Calculated properties

rutile tin dioxide in P4<sub>2</sub>/mnm, sodium atom occupying a tin lattice site (Na<sub>Sn</sub>), 25% Na doping | HSE06 (remark: doubtful) | calculated largest energy gap near the Fermi level: 1.125 eV; vs measured: undoped SnO2 (P42/mnm): band gap 3.6 eV (300 K, optical)
GaS in R-3m | DD-r2SCANH | calculated largest energy gap near the Fermi level: 3.026 eV | calculated gap between the highest occupied and lowest unoccupied levels: 3.026 eV; vs measured: GaS (3-layer polytype, R-3m): band gap 2.55 eV (film, room-temperature photoluminescence)
LiNbO3-type magnesium titanate, tungsten atom occupying a magnesium lattice site (W<sub>Mg</sub>), substituted fraction x = 1/8 | r2SCAN+D3(BJ)-ATM | calculated largest energy gap near the Fermi level: 2.902 eV | calculated gap between the highest occupied and lowest unoccupied levels: 0.513 eV; vs measured: undoped MgTiO3 (geikielite, R-3): band gap 3.7 eV
Ta4Pt5Ge5 in P1 | SCAN0 | calculated largest energy gap near the Fermi level: 2.474 eV | calculated gap between the highest occupied and lowest unoccupied levels: 2.474 eV
Ga<sub>6</sub>P<sub>4</sub>SbAs in C222 | HSE06 | calculated largest energy gap near the Fermi level: 1.521 eV | calculated gap between the highest occupied and lowest unoccupied levels: 1.521 eV
ilmenite-type zinc metatitanate in R-3, ruthenium atom occupying a zinc lattice site (Ru<sub>Zn</sub>), substituted fraction x = 1/8 | r2SCAN+D3(BJ) (remark: doubtful) | calculated largest energy gap near the Fermi level: 1.685 eV; vs measured: undoped ZnTiO3 (R-3): band gap 3.1 eV
LaInZnTe3 in Cmcm, B substituting for Zn, 1 in 6 | HSE06 | calculated largest energy gap near the Fermi level: 1.143 eV | calculated gap between the highest occupied and lowest unoccupied levels: 0.000 eV
SnGe5N8 in I-4 | HSE06 | calculated largest energy gap near the Fermi level: 2.836 eV | calculated gap between the highest occupied and lowest unoccupied levels: 2.836 eV
ordered In<sub>0.75</sub>Ga<sub>0.25</sub>As<sub>0.75</sub>Sb<sub>0.25</sub> in Pmm2 | HSE06 | calculated largest energy gap near the Fermi level: 0.210 eV | calculated gap between the highest occupied and lowest unoccupied levels: 0.210 eV
FeRb<sub>3</sub>O<sub>3</sub> in C2/m, cadmium atom occupying an iron lattice site (Cd<sub>Fe</sub>), substituted fraction x = 1/4 | HSE06 | calculated largest energy gap near the Fermi level: 1.704 eV | calculated gap between the highest occupied and lowest unoccupied levels: 1.704 eV | net magnetic moment of the simulation cell (spin only): 4 μB | largest local magnetic moment (spin contribution): 3.855 μB
K<sub>2</sub>PdF<sub>4</sub> (potassium tetrafluoropalladate(II)) in P4/mmm, oxygen atom occupying a fluorine lattice site (O<sub>F</sub>), substituted fraction x = 1/16 | HSE06 | calculated largest energy gap near the Fermi level: 2.528 eV | calculated gap between the highest occupied and lowest unoccupied levels: 2.528 eV | net magnetic moment of the simulation cell (spin only): 1 μB | largest local magnetic moment (spin contribution): 0.620 μB
Li<sub>3</sub>ClI<sub>2</sub> in Imm2, neutral argon interstitial defect (Ar<sub>i</sub>), cell size N<sub>atoms</sub> = 30 | HSE06 | calculated largest energy gap near the Fermi level: 5.267 eV | calculated gap between the highest occupied and lowest unoccupied levels: 5.267 eV
orthorhombic lanthanum tantalate, yttrium atom occupying a tantalum lattice site (Y<sub>Ta</sub>), substituted fraction x = 1/4 | HSE06 | calculated largest energy gap near the Fermi level: 5.091 eV | calculated gap between the highest occupied and lowest unoccupied levels: 5.091 eV
chalcopyrite cadmium tin arsenide | HSE06 | calculated largest energy gap near the Fermi level: 0.244 eV | calculated gap between the highest occupied and lowest unoccupied levels: 0.244 eV; vs measured: band gap 0.26 eV
K<sub>2</sub>B<sub>2</sub>Se<sub>7</sub> in P-1, neutral vacant boron site (Va<sub>B</sub>), cell size N<sub>atoms</sub> = 44 | HISS | calculated largest energy gap near the Fermi level: 1.441 eV | calculated gap between the highest occupied and lowest unoccupied levels: 1.441 eV | net magnetic moment of the simulation cell (spin only): 1 μB | largest local magnetic moment (spin contribution): 0.350 μB
beta-indium monoselenide in P6<sub>3</sub>/mmc, copper atom occupying an indium lattice site (Cu<sub>In</sub>), substituted fraction x = 1/16 | HSE06+D3 | calculated largest energy gap near the Fermi level: 0.595 eV | calculated gap between the highest occupied and lowest unoccupied levels: 0.595 eV; vs measured: InSe (P63/mmc): band gap 1.34 eV (as the energy of the lowest free exciton, at 17 K, by optical absorption, on a single crystal)